According to HSE12s, LaRuSi3 (I4mm) has a density of states within about 0.2 eV of the Fermi energy of 0.295 states/eV per atom.
At the r2SCAN level, CaF2-type nickel disilicide shows a density of states within about 0.2 eV of the Fermi energy of 0.271 states/eV per atom, a Fermi velocity averaged over the Fermi surface of 6.639 10⁵ m/s, an intraband plasma frequency ω_p (isotropic average) of 5.351 eV and an orientationally averaged ρλ figure of merit of 13.86 10⁻¹⁶ Ω m². In experiments on it, the plasma energy is 4.6 eV.
At the r2SCAN level, AlPd2 (I4/mmm) shows a density of states within about 0.2 eV of the Fermi energy of 0.348 states/eV per atom and a Fermi velocity averaged over the Fermi surface of 7.475 10⁵ m/s.
According to r2SCAN, Au5Pt (P4/mmm) has a density of states within about 0.2 eV of the Fermi energy of 0.332 states/eV per atom.
At the BEEF-vdW level, TaNi6Ga (P4/mmm) shows a density of states within about 0.2 eV of the Fermi energy of 0.220 states/eV per atom.
At the r2SCAN-L level, Mg4IrRhGe2 (P-6m2) shows a density of states within about 0.2 eV of the Fermi energy of 0.319 states/eV per atom.
According to LAK, AuPt2 (P-3m1) (lattice parameters set to IrPt2 values) has a density of states within about 0.2 eV of the Fermi energy of 1.161 states/eV per atom and a Fermi velocity averaged over the Fermi surface of 4.119 10⁵ m/s.
According to r2SCAN, CaCuP (P63/mmc) (remark: doubtful: the average over energy may be far from the value at the Fermi level itself, and can even change the other way) has a density of states within about 0.2 eV of the Fermi energy of 0.092 states/eV per atom.
According to TASK, Pd2In3 (P-3m1) has a density of states within about 0.2 eV of the Fermi energy of 0.262 states/eV per atom.
At the r2SCAN level, AuAl (P213) shows a density of states within about 0.2 eV of the Fermi energy of 0.170 states/eV per atom.
According to HISS+SOC, TiCuAl4 (Cmmm) has a density of states within about 0.2 eV of the Fermi energy of 0.286 states/eV per atom.
According to HSE06, Tl2AsBi (I-42d) has a density of states within about 0.2 eV of the Fermi energy of 0.078 states/eV per atom.